With HSE06, we obtain for B2 CoAl (No. 221) a C33 of 251 GPa, a C44 of 145 GPa and a C66 of 145 GPa.

Calculations on monoclinic Cu₆Sn₅ with optB86b-vdW yield a C33 of 134 GPa, a C44 of 32.5 GPa and a C66 of 39.4 GPa.

Calculations on perovskite KZnF₃ with HSEsol yield a C33 of 148 GPa, a C44 of 36.9 GPa and a C66 of 36.9 GPa. In experiments on it, the C44 is 38.1 GPa.

Calculations on rhombohedral Bi with rev-vdW-DF2 yield a C33 of 36.9 GPa, a C44 of 14.2 GPa and a C66 of 25.6 GPa. As measured, it has a C33 of 38.2 GPa (single crystal, 298 K, adiabatic), a C44 of 11.3 GPa (single crystal, 300 K) and a C66 of 17.65 GPa (trigonal, single crystal).